First-principles data

[PET-MAD-S 1.6 (machine-learned potential)] Be3Hg2ZnTe6 (No. 156): isotropic shear modulus μ (Hill approximation) = 23.54 GPa, VRH-averaged elastic modulus E = 60.49 GPa, c11 = 73.43 GPa, c12 = 31.24 GPa, c13 = 26.81 GPa, c33 = 109.4 GPa
[r²SCAN] SrSn2As2 (No. 166): theoretical density = 5.621 g/cm3, mean NN distance = 2.872 Å, lattice parameter a = 4.243 Å, cell length c = 26.99 Å, mean Sr-site bond distance (CN = 6) = 3.154 Å; vs lab value: a = 4.201, c = 26.715 Å (295 K, powder X-ray diffraction)